r2SCAN+rVV10 predicts that an isolated sheet of rhombohedral SnBiSbTe4 (R3m, no. 160) (number of layers: 1) (remark: doubtful) has an electron affinity of 4.3 eV. PBEsol+D3 predicts that rhombohedral GaAlO3(11-20) surface (R3c, no. 161) (7.4 Å thick layer) has an electron affinity of 5.0 eV. PBE0@PBE predicts that an isolated sheet of MoS2 (molybdenum(IV) sulfide) has an electron affinity of 3.5 eV. r2SCAN+rVV10 predicts that trigonal Al2NP(11-20) surface (P3m1, no. 156) (8.7 Å thick layer) has an electron affinity of 3.7 eV. DFT (PBEsol) gives the (110) surface plane of orthorhombic TlPbI3 (thallium lead triiodide) (Cmcm, no. 63) (13.1 Å thick layer) an electron affinity of 3.7 eV. DFT (PBE) gives trigonal Si3GeSn2(11-20) surface (P3m1, no. 156) (H-passivated thin film, t = 4.2 Å) an electron affinity of 3.1 eV. DFT (PBEsol) predicts that an aluminum dopant on a lead site in a sheet of PbO (plumbous oxide) (x_Al = 25%) (remark: doubtful) has an electron affinity of 2.1 eV. PBE0@PBE gives hexagonal NaSnP(11-20) surface (P6_3mc, no. 186) (3.9 Å thick layer) an electron affinity of 2.5 eV. HSE06@PBE gives orthorhombic HfSnS4(110) surface (Imma, no. 74) (5.2 Å thick layer) an electron affinity of 4.6 eV. revPBE predicts that tetragonal AGS(110) surface (6.0 Å thick layer) has an electron affinity of 4.0 eV. DFT (PBE) predicts that rhombohedral In2GaAl2P5(11-20) surface (R3m, no. 160) (8.0 Å thick layer) has an electron affinity of 4.0 eV. r2SCAN+D3(BJ) gives a (110) film of InAs (about 9 Å thick) an electron affinity of 4.1 eV. PBEsol+D3(BJ) gives an isolated sheet of monoclinic ordered InSe0.5S0.5 (Pm, no. 6) (2-layer) an electron affinity of 4.7 eV. HSE06@PBE predicts that rutile germanium oxide(100) surface (P4_2/mnm, no. 136) (13.3 Å thick layer) has an electron affinity of 6.0 eV. DFT (PBE) predicts that orthorhombic ordered Ge0.25Si0.75(100) surface (Pmn2_1, no. 31) (H-passivated thin film, t = 7.8 Å) has an electron affinity of 3.5 eV. DFT (LDA) gives the (110) surface of rock-salt SnSe (Fm-3m) (8.4 Å film) an electron affinity of 4.2 eV. Measurements on SnSe (orthorhombic (GeS-type, Pnma)) find an electron affinity of 4.03 eV ((100) face, photoemission plus optical absorption).